compound  symmetry  system  observed  method  volume [Å³ per atom]
AlRbPBr  Cc  -  -  GGA-PBEsol  31.2
SnGe$_5$Se$_6$  Pm  +0.5% biaxial strain in the (001) plane  -  PET-OMat-S (machine-learned potential)  25.0
GaBP$_2$  P$\bar{4}$m2  -  -  DFT-LDA  15.4
Zr3TiO8  I-42m  +0.75% biaxial strain in the (001) plane  -  rigid-ion Morse (force field)  11.3
Ti$_2$SnSrSe$_6$  P4/mmm  at 1.5 GPa  -  PET-OMAD-S (machine-learned potential)  23.5
hexagonal sodium antimonide  -  -  volume = 29.48 Å³/atom (diffraction)  PET-OMat-S (machine-learned potential)  29.9
Ni3Al4  C2/m  +1% uniaxial strain along [010]  -  DFT-LDA  13.5
rhombohedral cesium germanium chloride  R3m  -  -  GGA-PBE  33.6
Ga$_2$PAs  P$\bar{4}$m2  -  -  r²SCAN  21.5
HgPb$_2$Se$_3$  P$\bar{3}$m1  -  -  r²SCAN  27.3
AlBN$_2$  R3m  +2% biaxial strain in the (0001) plane  -  TPSS  8.6
GaIn$_2$Sc$_2$N$_5$  R3m  +2% uniaxial strain along [0001]  -  GGA-PBEsol  11.5
V$_2$CoS$_2$Se$_2$  Cm  +1% biaxial strain in the (001) plane  -  PET-OMat-S (machine-learned potential)  15.9
MnZr$_2$Na$_2$F$_{14}$  C2/m  -  -  PBE+U  15.4
zirconium diphosphide (ZrP$_2$)  P6/mmm  -  ZrP2 (Pnma): volume = 16.69 Å³/atom (diffraction)  DFT-LDA  15.6
zinc-blende aluminum phosphide  -  -  -  GGA-PBE  20.9